Simulation summary

In2PAs (P-4m2), +6.75% shear strain between [001] and [100] by HSE06 hybrid DFT (remark: doubtful: the step to a band edge, which was taken from another method's bands, may not hold here) → calculated band gap 0.30 eV
S (#221), +1.5% uniaxial strain along [111], other dimensions held by DFT (PBE) → calculated band gap 0.00 eV [experimental value: unstrained S (orthorhombic, Fddd): band gap = 2.6 eV]
ordered Ge0.5Si0.5O2 (#4), at 3 GPa by HSE06@PBE → calculated band gap 6.12 eV
zinc-blende InP (#216) by HSEsol → calculated band gap 1.38 eV [experimental value: band gap = 1.3 eV (p-type)]
ordered Ge0.25Si0.75O2 (#10), -2% biaxial strain in the (010) plane by DFT (PBEsol) → calculated band gap 4.16 eV
BaK2S2 (#164) by PBE+D3(BJ) → calculated band gap 2.75 eV
LiCl (#186), -0.8% uniaxial strain along [0001] by PBE0 → calculated band gap 8.01 eV [experimental value: unstrained LiCl (NaCl structure, Fm-3m): band gap = 9.5 eV (approximate value)]
ordered W0.5Mo0.5O3 (#99), +1.6% uniaxial strain along [100] by GLLB-SC → calculated band gap 1.48 eV
AlTaO4 (#115), on the lattice of ScTaO4 by DFT (PBE) → calculated band gap 2.63 eV
MnBiTe3 (#12) by DFT (PBE) → calculated band gap 0.00 eV
PtPdSi2 (#31), +1.6% biaxial strain in the (100) plane by DFT (PBEsol) → calculated band gap 0.00 eV
MgTe (#225), started as rocksalt by GW (G0W0@LDA) → calculated band gap 1.15 eV [experimental value: MgTe (phase not stated): band gap = 3.49 eV]
In2NSb (#115) by HSE06 hybrid DFT → calculated band gap 0.00 eV
Co4NiSi10 (#87), -0.75% biaxial strain in the (001) plane by DFT (PBEsol) → calculated band gap 0.00 eV
Li2HCl (#127) by HSE06@PBE → calculated band gap 3.81 eV
TiSiC2 (P3m1) by r2SCAN meta-GGA → calculated band gap 1.38 eV
In6Ga2Te3Se5 (#6), +2% biaxial strain in the (001) plane, other dimensions held by HSE06@PBE → calculated band gap 0.21 eV
IrCo2Ni (R-3m) by revPBE (remark: not the ground state) → calculated band gap 0.00 eV
Nb2CN (#65) by DFT (PBEsol) → calculated band gap 0.00 eV
GdOBr (#129), -3% biaxial strain in the (001) plane, other dimensions held by HSE06 hybrid DFT → calculated band gap 5.47 eV
CdP2 (I4122), +4.5% shear strain between [110] and [001] by PBE0@PBE → calculated band gap 1.95 eV [experimental value: unstrained CdP2 (phase not stated): band gap = 2.02 eV]
ordered W0.5Mo0.5Se2 (#164) by HSE06@PBE → calculated band gap 1.30 eV [experimental value: W0.5Mo0.5Se2 (monolayer, P63/mmc): optical gap = 1.65 eV (monolayer, 12 K, photoluminescence)]
MoSe2, nanosheet by revPBE → calculated band gap 1.37 eV
NbW2MoSe8 (P-6m2) by r²SCAN+rVV10 → calculated band gap 0.00 eV
Ga4TeSe2S (#160), -1.5% uniaxial strain along [11-20] by PBE+D3(BJ) → calculated band gap 0.26 eV
SnGeSi2O8 (#47), +0.5% uniaxial strain along [010] by AM05 → calculated band gap 2.23 eV
15R-SiC by RPBE → calculated band gap 1.97 eV [experimental value: band gap = 3.0 eV (15R, indirect)]
CdTiO3 (#74), on the lattice of ZnTiO3 by DFT (PBEsol) → calculated band gap 2.00 eV [experimental value: unstrained CdTiO3 (Pnma): band gap = 2.8 eV (powder, diffuse reflectance)]
Ga3PSb2 (#119), on the lattice of In3PSb2 by HSE06 hybrid DFT → calculated band gap 0.00 eV
Mg2CdZn3O6 (#47) by DFT (PBEsol) → calculated band gap 0.86 eV
ordered GaSe0.5S0.5 (#156) by HSE06@PBE → calculated band gap 1.88 eV
orthorhombic perovskite BaPbO3, -1.5% uniaxial strain along [100] by HSE06@PBE → calculated band gap 0.50 eV